First-principles data

AgCu2Al [I4/mmm] was studied in DFT-r2SCAN, where its V/N equals 13.6 Å3/atom. Within DFT-HSE06, Pd5Rh [P4/mmm, #123] (biaxially strained by -1% in the (100) plane) is found to have a V/N of 14.6 Å3/atom. Al2Cu3Mo [P4/mmm, #123] was studied in DFT-PBEsol, where its V/N equals 12.9 Å3/atom. When CsO4Br (I41/amd) is measured, the volume is 20.42 Å³/atom (diffraction). Within PBEsol+D3(BJ), CsO4Br [F-43m, #216] is found to have a V/N of 21.0 Å3/atom. Within PET-OMat-S (machine-learned potential), Zn2Li2RbCsS4 [C2, #5] is found to have a V/N of 23.5 Å3/atom. Within DFT (LDA), HgZr5 [P4/mmm, #123] is found to have a V/N of 21.2 Å3/atom. Within DFT-r2SCAN, GaIn3NAs3 [Cm, #8] is found to have a V/N of 23.4 Å3/atom. Within DFT-PBEsol, SiSn [Cm, #8] is found to have a V/N of 26.6 Å3/atom. Within HSE06+D3(BJ), La2SeF2Cl2 [R-3m, #166] is found to have a V/N of 21.7 Å3/atom. trisodium vanadate [I-42m, #121] was studied in PET-MAD-S 1.6 (machine-learned potential), where its V/N equals 14.7 Å3/atom. Within optPBE-vdW, Ni2SnPbO6 [R3] is found to have a V/N of 12.0 Å3/atom. TiTeHBr [R3m, #160] was studied in HSE06+D3(BJ), where its V/N equals 17.4 Å3/atom.